First-principles data

formula; space group; experiment; method; atomic volume [A^3/atom]
orthorhombic Ti2N2O; Cmc21, #36; -; MACE-MPA-0+D3(BJ) (machine-learned potential); 16.0
wurtzite cadmium(II) telluride; -; CdTe (F-43m): volume = 34.01 Å³/atom (diffraction); PET-OMAD-S (machine-learned potential); 34.3
orthorhombic TiGeO4; Cmmm, #65; -; PET-OMat-S (machine-learned potential); 10.3
orthorhombic Mg2CdO3; Immm, #71; -; MACE-MPA-0 (machine-learned potential); 11.1
CaMg3H8; Immm; -; PET-OMat-S (machine-learned potential); 11.5
orthorhombic Ga2Al2SbAs3; Fmm2, #42; -; DFT-PBEsol; 24.2
rhombohedral Cd2NF; R-3m, #166; -; DFT (LDA); 13.7
orthorhombic IrPd2Ni3Si3; Amm2, #38; -; DFT-r2SCAN; 12.4